Task: estimate the DFT-PBEsol result for SrSnSO6 [P312].
Answer: B_0 112 GPa

Q: What does MACE-MPA-0 (machine-learned potential) give for orthorhombic CuGaSSe [I212121, #24]?
A: The highest phonon frequency at q = 0 for the cell used in the calculation is 296.6 cm^-1.

Task: estimate the hybrid DFT (HSE06) result for tetragonal ordered PdNiGe0.5Si0.5 [P4mm, #99].
Answer: D(E) averaged from about 0.4 eV below to about 0.4 eV above E_F 0.131 states/eV per atom and highest phonon frequency at q = 0 for the cell used in the calculation 410.4 cm^-1

Q: What does MACE-MPA-0 (machine-learned potential) give for Pd2CuSn4 [R-3m] (+1.6% biaxial strain in the (10-10) plane)?
A: The mean atomic volume is 21.8 Å³/atom.

Q: What does DFT-PBEsol give for monoclinic MoS2SnTe2 [C2, #5] (remark: doubtful: it relaxed to a cell whose proportions differ from the given one's by over 8%)?
A: The m_h* (harmonic average over directions) is 0.277 mₑ.

In experiments on unstrained Cl6Cs2InLi (R-3m), the volume is 28.02 Å³/atom (diffraction).
Task: estimate the PET-OMat-S (machine-learned potential) result for trigonal Cl6Cs2InLi [P-3m1, #164] (under uniaxial strain of -0.75% in the [1-100] direction).
Answer: mean atomic volume 30.8 Å³/atom

Task: estimate the DFT-PBEsol result for GaAl2P2Sb [I-4m2] (-3.6% uniaxial strain along [001]).
Answer: mean atomic volume 22.7 Å³/atom

Task: estimate the optB88-vdW result for hexagonal Ti5V [P-62m, #189] (remark: doubtful: it includes the strain energy of another functional's geometry).
Answer: E_f 0.07 eV atom⁻¹

Q: What does DFT (LDA) give for hexagonal HSY [P63/mmc, #194]?
A: The mean atomic volume is 14.3 Å³/atom.

Q: What does DFT-PBEsol give for wurtzite InSb (uniaxially strained by +1.5% along [0001], zero transverse strain)?
A: The lowest optical phonon frequency at Γ (imaginary shown as negative) is 30.38 cm^-1.

Task: estimate the PET-MAD-S 1.6 (machine-learned potential) result for rhombohedral Pb5Pt6Sn [R32, #155] (under biaxial strain of -0.75% in the (0001) plane) (remark: without LO-TO splitting).
Answer: highest-frequency Γ mode without LO–TO splitting 162 cm^-1

Q: What does DFT-PBEsol give for tetragonal AgMoPt2 [P4/mmm, #123]?
A: The D(E) averaged from about 0.2 eV below to about 0.2 eV above E_F is 0.540 states/eV per atom, the average v_F is 5.274 10⁵ m/s, the G_VRH is 95.90 GPa, the E_VRH is 251.7 GPa, the single-crystal elastic constant C11 is 408.2 GPa and the single-crystal elastic constant C12 is 105.9 GPa.

Task: estimate the MACE-MPA-0 (machine-learned potential) result for YCuAu2 [I4/mmm].
Answer: single-crystal elastic constant C11 96.73 GPa, single-crystal elastic constant C12 88.75 GPa, single-crystal elastic constant C13 77.79 GPa, single-crystal elastic constant C33 74.77 GPa and single-crystal elastic constant C44 -8.35 GPa

Q: What does DFT (r2SCAN) give for tetragonal Cu2InMg3 [P4/mmm, #123] (in the Mg3Pd2In lattice)?
A: The mean nearest-neighbour (NN) spacing is 2.795 angstrom and the average nearest-neighbor distance at the 13-coordinate Cu site is 2.887 angstrom.

Experimentally, BeSe (adamantine, F-43m) has a band gap of 4.3 eV (300 K).
Task: estimate the DD-r2SCANH result for wurtzite BeSe.
Answer: calculated energy gap 4.54 eV

Task: estimate the MACE-MPA-0 (machine-learned potential) result for cubic CuNi2Sb [Fm-3m, #225].
Answer: lowest optical phonon frequency at Γ (imaginary shown as negative) 125.6 cm^-1